Pb5MnSb2O11 (Cmcm): theory against experiment

Volume
- calculated, r2SCAN+U: 15.23 Å³/atom
- lab: 14.98 Å³/atom (diffraction)